Ag4HgGe2S7 (Cc): theory against experiment

Density: expt.: 5.321 g/cm³ (monoclinic, calculated from X-ray cell) | calculated: r2SCAN+rVV10 5.36 g/cm³; r2SCANh 5.24 g/cm³; r²SCAN 5.24 g/cm³; HSE06 5.15 g/cm³
Volume: expt.: 22.32 Å³/atom (diffraction) | calculated: HSE06 23.06 Å³/atom; r²SCAN 22.68 Å³/atom; MACE-MPA-0+D3(BJ) (machine-learned potential) 22.16 Å³/atom; r2SCAN+rVV10 22.19 Å³/atom; PBEsol 21.9 Å³/atom; r2SCANh 22.68 Å³/atom